First-principles data

orthorhombic Sc2AlN3 (Immm, no. 71), under 2.5 GPa by evGW@r2SCAN → calculated bandgap energy 1.90 eV
tetragonal LiAgGa2S4 (I-42m, no. 121), (001) in-plane biaxial strain of +2.4% by DFT-r2SCAN → calculated bandgap energy 1.73 eV
monoclinic SnAs (C2/m, no. 12) by r2SCAN+rVV10 → calculated bandgap energy 0.25 eV
tetragonal HfRhPdZn (I-4m2, no. 119) by DFT-PBEsol → calculated bandgap energy 0.00 eV
MgZn5Se6 (P3m1) by evGW@r2SCAN → calculated bandgap energy 3.14 eV
ZrPd (P4/nmm) by DFT-r2SCAN → calculated bandgap energy 0.00 eV
tetragonal Ca4Pt2FeNiN2 (I4/mmm, no. 139), (001) in-plane biaxial strain of +1.6% by DFT-r2SCAN → calculated bandgap energy 0.00 eV
tetragonal W3Si4 (I4/mmm, no. 139) by DFT-r2SCAN → calculated bandgap energy 0.00 eV
monoclinic CdTlGaSe2Te2 (C2, no. 5), lattice fixed to that of CdInGaSe2Te2 by OFR2 → calculated bandgap energy 0.65 eV
trigonal InGa3P3Sb (P3m1, no. 156), (11-20) in-plane biaxial strain of -0.8% by optPBE-vdW → calculated bandgap energy 0.00 eV
trigonal BaLaAu2Sn2 (P-3m1, no. 164), under uniaxial strain of +1.5% in the [0001] direction by mTASK → calculated bandgap energy 0.00 eV
hexagonal YHBrI (P6_3mc, no. 186), uniaxially strained by +2% along [0001], zero transverse strain by DFT (LDA) → calculated bandgap energy 2.92 eV
Rb2Sb2STe2Se (P1) by optB86b-vdW → calculated bandgap energy 1.21 eV
orthorhombic SnCuS2 (Pmna, no. 53) by DFT-PBEsol → calculated bandgap energy 0.00 eV
CrB-type YGe (Cmcm, no. 63), under uniaxial strain of -1.2% in the [100] direction by DFT-r2SCAN → calculated bandgap energy 0.00 eV; vs lab value: unstrained YGe (Cmcm): band gap 0 eV (metallic, no gap)
orthorhombic PbCd3Se3Te (Pmm2, no. 25), (010) in-plane biaxial strain of +3% by DFT (LDA) → calculated bandgap energy 0.94 eV
rhombohedral MnSiO3 (R-3, no. 148) by r2SCAN+rVV10 → calculated bandgap energy 3.58 eV
wurtzite BP, (10-10) in-plane biaxial strain of +0.5% by r2SCAN+D3(BJ) → calculated bandgap energy 1.15 eV; vs lab value: unstrained BP (F-43m): band gap 2.0 eV (300 K)
hexagonal NbRu4Mo (P-6m2, no. 187), lattice fixed to that of NbW4Mo by DFT-HSE06 → calculated bandgap energy 0.00 eV
Al2PSb (Pmc21), +1.2% uniaxial strain along [001] by DFT-HSE06 → calculated bandgap energy 1.48 eV
monoclinic SnBrI3 (P2_1, no. 4), under 2 GPa by rVV10 → calculated bandgap energy 1.06 eV
AlBN2 (Pm), +2% uniaxial strain along [100], other dimensions held by DFT (LDA) → calculated bandgap energy 1.51 eV
trigonal Cd2Zn4S3Se3 (P3m1, no. 156), (10-10) in-plane biaxial strain of +0.5% by DFT-r2SCAN → calculated bandgap energy 1.15 eV
CdI2-type HfS2, (0001) in-plane biaxial strain of +0.75% by HSE06+D3(BJ) → calculated bandgap energy 1.88 eV; vs lab value: unstrained HfS2 (P-3m1): band gap 2.0 eV (indirect)